Task: estimate the r²SCAN result for a dilute Sn impurity in orthorhombic Y3Ge5.
Answer: Sn solution enthalpy 0.42 eV, enthalpy of solution of Sn at saturation 0.42 eV and Sn-induced volume change per dopant atom 8.7 Å³

Q: What does GGA-PBEsol give for NaPt3B (P6/mmm)?
A: The average volume per atom is 14.6 Å3/atom.
Measurements on NaPt3B (P6/mmm) find a volume of 14.67 Å³/atom (diffraction).